We ran r²SCAN on orthorhombic Y₃Cu₄Si₄ (Immm, no. 71) and found that its unscreened Drude ħω_p is 3.13 eV, its smallest principal Drude plasma energy ħω_p is 2.41 eV, its lowest plasmon frequency is 15.76 eV, its solar absorptivity of the opaque material is 51 %, its fraction of daylight transmitted by a 10-nm-thick film is 25 % and its spectral width of the indefinite-permittivity range is 0.00 eV. We ran r²SCAN on monoclinic La₂RhZn (P2/m, no. 10) and found that its unscreened Drude ħω_p is 3.78 eV, its smallest principal Drude plasma energy ħω_p is 3.23 eV, its lowest plasmon frequency is 11.31 eV, its solar absorptivity of the opaque material is 43 %, its fraction of daylight transmitted by a 10-nm-thick film is 22 % and its spectral width of the indefinite-permittivity range is 0.00 eV. We ran r²SCAN on HfPd5Pt6 (P2/m) and found that its unscreened Drude ħω_p is 4.89 eV, its smallest principal Drude plasma energy ħω_p is 4.26 eV, its plasmonic figure of merit −ε′/ε″ at 633 nm is 0.62, its solar absorptivity of the opaque material is 28 %, its fraction of daylight transmitted by a 10-nm-thick film is 20 % and its spectral width of the indefinite-permittivity range is 0.00 eV. When TiV3Mo4 (P4/mmm) is calculated with r²SCAN, the unscreened Drude ħω_p is 7.51 eV, the lowest plasmon frequency is 11.21 eV, the plasmonic figure of merit −ε′/ε″ at 633 nm is 0.02, the solar absorptivity of the opaque material is 32 %, the fraction of daylight transmitted by a 10-nm-thick film is 15 % and the spectral width of the indefinite-permittivity range is 0.00 eV. When orthorhombic CaNi₂Si (Pmmn, no. 59) is calculated with r²SCAN, the unscreened Drude ħω_p is 4.39 eV, the smallest principal Drude plasma energy ħω_p is 1.27 eV, the lowest plasmon frequency is 14.17 eV, the plasmonic figure of merit −ε′/ε″ at 633 nm is 0.07, the solar absorptivity of the opaque material is 43 % and the fraction of daylight transmitted by a 10-nm-thick film is 30 %. We ran r²SCAN on orthorhombic Au₄In₃Sn (Pmm2, no. 25) and found that its unscreened Drude ħω_p is 6.78 eV, its smallest principal Drude plasma energy ħω_p is 5.92 eV, its lowest plasmon frequency is 11.57 eV, its plasmonic figure of merit −ε′/ε″ at 633 nm is 1.1, its solar absorptivity of the opaque material is 20 % and its fraction of daylight transmitted by a 10-nm-thick film is 16 %. We ran r²SCAN on body-centered cubic Pb and found that its unscreened Drude ħω_p is 9.81 eV, its lowest plasmon frequency is 12.19 eV, its plasmonic figure of merit −ε′/ε″ at 633 nm is 1.1, its solar absorptivity of the opaque material is 19 %, its fraction of daylight transmitted by a 10-nm-thick film is 22 % and its absorptive part ε2 of the interband dielectric function averaged from 800 to 2500 nm is 16. Experiment gives Pb (Fm-3m) a plasma energy of 7.36 eV (Drude fit by eye to infrared optical constants). We ran r²SCAN+rVV10 on tetragonal La₂SbO (P4/nmm, no. 129) and found that its unscreened Drude ħω_p is 3.28 eV, its smallest principal Drude plasma energy ħω_p is 1.29 eV, its lowest plasmon frequency is 11.64 eV, its solar absorptivity of the opaque material is 65 %, its fraction of daylight transmitted by a 10-nm-thick film is 53 % and its spectral width of the indefinite-permittivity range is 0.40 eV. When orthorhombic La₂RuAu (Amm2, no. 38) is calculated with r²SCAN, the unscreened Drude ħω_p is 3.53 eV, the lowest plasmon frequency is 11.39 eV, the solar absorptivity of the opaque material is 43 %, the fraction of daylight transmitted by a 10-nm-thick film is 24 %, the spectral width of the indefinite-permittivity range is 0.00 eV and the absorptive part ε2 of the interband dielectric function averaged from 800 to 2500 nm is 35. We ran r²SCAN on monoclinic La₃Mg₂In₄ (C2/m, no. 12) and found that its unscreened Drude ħω_p is 2.39 eV, its smallest principal Drude plasma energy ħω_p is 1.73 eV, its lowest plasmon frequency is 11.64 eV, its solar absorptivity of the opaque material is 46 %, its fraction of daylight transmitted by a 10-nm-thick film is 25 % and its spectral width of the indefinite-permittivity range is 0.00 eV. We ran r²SCAN on tetragonal Au₅GaSb (P4/mmm, no. 123) and found that its unscreened Drude ħω_p is 6.17 eV, its smallest principal Drude plasma energy ħω_p is 5.58 eV, its plasmonic figure of merit −ε′/ε″ at 633 nm is 1.2, its solar absorptivity of the opaque material is 24 %, its fraction of daylight transmitted by a 10-nm-thick film is 27 % and its spectral width of the indefinite-permittivity range is 0.00 eV. We ran r²SCAN on La2NiGa8 (P4/mmm) and found that its unscreened Drude ħω_p is 4.66 eV, its smallest principal Drude plasma energy ħω_p is 3.14 eV, its lowest plasmon frequency is 13.83 eV, its plasmonic figure of merit −ε′/ε″ at 633 nm is 0.34, its solar absorptivity of the opaque material is 31 % and its fraction of daylight transmitted by a 10-nm-thick film is 16 %. When orthorhombic Fe₂MnGa (Immm, no. 71) is calculated with r²SCAN, the unscreened Drude ħω_p is 5.52 eV, the smallest principal Drude plasma energy ħω_p is 5.44 eV, the lowest plasmon frequency is 17.05 eV, the plasmonic figure of merit −ε′/ε″ at 633 nm is 0.23, the solar absorptivity of the opaque material is 39 % and the fraction of daylight transmitted by a 10-nm-thick film is 30 %. When rhombohedral MgPt₆Zn₈ (R3̄, no. 148) is calculated with r²SCAN, the unscreened Drude ħω_p is 5.73 eV, the smallest principal Drude plasma energy ħω_p is 5.59 eV, the lowest plasmon frequency is 12.89 eV, the plasmonic figure of merit −ε′/ε″ at 633 nm is 0.85, the solar absorptivity of the opaque material is 29 % and the fraction of daylight transmitted by a 10-nm-thick film is 33 %. We ran r²SCAN on FeIr5Al4 (P4/mmm) and found that its unscreened Drude ħω_p is 3.82 eV, its smallest principal Drude plasma energy ħω_p is 2.87 eV, its solar absorptivity of the opaque material is 48 %, its fraction of daylight transmitted by a 10-nm-thick film is 27 %, its spectral width of the indefinite-permittivity range is 0.00 eV and its absorptive part ε2 of the interband dielectric function averaged from 800 to 2500 nm is 27. When tetragonal Ca₂Ni₃CuGa₄ (P4̄m2, no. 115) is calculated with r²SCAN, the unscreened Drude ħω_p is 4.93 eV, the smallest principal Drude plasma energy ħω_p is 3.90 eV, the lowest plasmon frequency is 13.09 eV, the plasmonic figure of merit −ε′/ε″ at 633 nm is 0.57, the solar absorptivity of the opaque material is 30 % and the fraction of daylight transmitted by a 10-nm-thick film is 31 %. We ran r²SCAN on cubic TaNbFe₂ (Fm3̄m, no. 225) and found that its unscreened Drude ħω_p is 5.33 eV, its lowest plasmon frequency is 20.78 eV, its solar absorptivity of the opaque material is 41 %, its fraction of daylight transmitted by a 10-nm-thick film is 19 % and its absorptive part ε2 of the interband dielectric function averaged from 800 to 2500 nm is 31. We ran r²SCAN on CmSi2 (I41/amd) and found that its unscreened Drude ħω_p is 3.97 eV, its smallest principal Drude plasma energy ħω_p is 3.59 eV, its lowest plasmon frequency is 16.04 eV, its plasmonic figure of merit −ε′/ε″ at 633 nm is 0.31, its solar absorptivity of the opaque material is 37 % and its fraction of daylight transmitted by a 10-nm-thick film is 27 %. When tetragonal NiRuP (P4/nmm, no. 129) is calculated with r²SCAN, the unscreened Drude ħω_p is 4.31 eV, the smallest principal Drude plasma energy ħω_p is 4.14 eV, the lowest plasmon frequency is 22.28 eV, the plasmonic figure of merit −ε′/ε″ at 633 nm is 0.10, the solar absorptivity of the opaque material is 42 % and the fraction of daylight transmitted by a 10-nm-thick film is 26 %. When monoclinic Pd₂PtBi₄ (C2/m, no. 12) is calculated with r²SCAN+rVV10, the unscreened Drude ħω_p is 5.40 eV, the smallest principal Drude plasma energy ħω_p is 4.45 eV, the lowest plasmon frequency is 15.31 eV, the plasmonic figure of merit −ε′/ε″ at 633 nm is 0.77, the solar absorptivity of the opaque material is 29 % and the fraction of daylight transmitted by a 10-nm-thick film is 23 %. We ran r²SCAN on cubic TmCu₄Ag (F4̄3m, no. 216) and found that its unscreened Drude ħω_p is 4.05 eV, its lowest plasmon frequency is 10.24 eV, its plasmonic figure of merit −ε′/ε″ at 633 nm is 0.06, its solar absorptivity of the opaque material is 35 %, its fraction of daylight transmitted by a 10-nm-thick film is 25 % and its absorptive part ε2 of the interband dielectric function averaged from 800 to 2500 nm is 36. We ran r²SCAN on orthorhombic Pd₃ScO₆ (Cmmm, no. 65) and found that its unscreened Drude ħω_p is 1.86 eV, its smallest principal Drude plasma energy ħω_p is 0.97 eV, its lowest plasmon frequency is 8.43 eV, its solar absorptivity of the opaque material is 65 %, its fraction of daylight transmitted by a 10-nm-thick film is 35 % and its spectral width of the indefinite-permittivity range is 0.11 eV. When tetragonal Ni₂AuGa (P4/mmm, no. 123) is calculated with r²SCAN, the unscreened Drude ħω_p is 2.50 eV, the smallest principal Drude plasma energy ħω_p is 2.30 eV, the lowest plasmon frequency is 14.52 eV, the plasmonic figure of merit −ε′/ε″ at 633 nm is 0.39, the solar absorptivity of the opaque material is 37 % and the fraction of daylight transmitted by a 10-nm-thick film is 25 %. When orthorhombic VNiPt (Imm2, no. 44) is calculated with r²SCAN, the unscreened Drude ħω_p is 5.02 eV, the smallest principal Drude plasma energy ħω_p is 2.93 eV, the lowest plasmon frequency is 12.18 eV, the solar absorptivity of the opaque material is 36 %, the fraction of daylight transmitted by a 10-nm-thick film is 9 % and the spectral width of the indefinite-permittivity range is 0.00 eV.